{"compound": "TaWSi4", "space_group": "Cmmm", "system": "neutral Si vacancy (next to 5 Si, 3 Ta and 2 W), 36-atom cell, from the pure elements", "method": "PET-OMAD-S (machine-learned potential)", "ΔE_f [eV]": 2.68}
{"compound": "zinc-blende ZnSe", "space_group": "F-43m", "system": "(110) surface, 15.9 Å film", "method": "r2SCAN+D3(BJ)", "electron affinity (EA) [eV]": 3.73, "experiment": "electron affinity = 4.12 eV ((110) face, photoemission ionisation energy minus band gap)"}